Calculated properties

* Rh4Co [C2/m, No. 12]: HSE computed band gap 0.00 eV
* Nb2BAs [P63/mmc, No. 194]: HSE computed band gap 0.00 eV
* AgZnPO4 [I-4], -0.8% biaxial strain in the (001) plane: HSE computed band gap 3.81 eV
* sulfur(VI) oxide [P21/c, No. 14], shear strain of +3% between the [001] and [010] directions: HSE06+D3(BJ) computed band gap 7.78 eV
* Ti3Si3Mo2Ru4 [I4/mmm, No. 139]: r²SCAN computed band gap 0.00 eV
* RbAlPH [P63mc, No. 186], (0001)-plane biaxial strain: -1.5%: HSE computed band gap 2.88 eV
* InGa6As4Sb3 [Cm, No. 8]: B1WC computed band gap 0.34 eV
* ScZrRu2 [P4/mmm]: HSE computed band gap 0.00 eV
* dicalcium iron hexahydride [Fm-3m, No. 225]: LDA computed band gap 1.32 eV
* HfNiPtPd [Pmmm, No. 47]: HSE computed band gap 0.00 eV
* NBrCl [P-1, No. 2]: ωB97X computed band gap 8.21 eV
* Ta4InGeN2 [P-6m2, No. 187]: HSE computed band gap 0.00 eV
* lithium hexafluorotitanate [Fm-3m, No. 225]: HSE computed band gap 7.21 eV
* Cd4Zn2Se2Te3S [P1], +1% biaxial strain in the (100) plane: r²SCAN computed band gap 1.22 eV
* Pt3B [P6322, No. 182]: HSE computed band gap 0.00 eV
* Zr3BN [R32, No. 155]: HSE computed band gap 0.00 eV
* ZrTa2W [P4/mmm, No. 123]: LDA computed band gap 0.00 eV
* Cs2KRbAg2P2 [Pm, No. 6]: evGW0@r2SCAN computed band gap 1.99 eV
* Co2AlSi2 [P-3m1]: r2SCAN-L computed band gap 0.00 eV
* InTlSe2 [R3m, No. 160]: HSE computed band gap 0.00 eV [experiment: InTlSe2 (I4/mcm): band gap = 1.2 eV (indirect)]
* HfRe [Pm-3m, No. 221], lattice parameters set to TiRe values: r²SCAN computed band gap 0.00 eV
* NiAs-type titanium monosulphide: rSCAN computed band gap 0.00 eV
* Ca5SeS3Te [Cm, No. 8]: HSE computed band gap 2.93 eV
* pyrite-type magnesium dioxide, under uniaxial strain of +3% in the [001] direction: mBJ computed band gap 6.75 eV [experiment: MgO2 (Pa-3): optical gap = 4.41 eV (nanostructure, UV-Vis absorption)]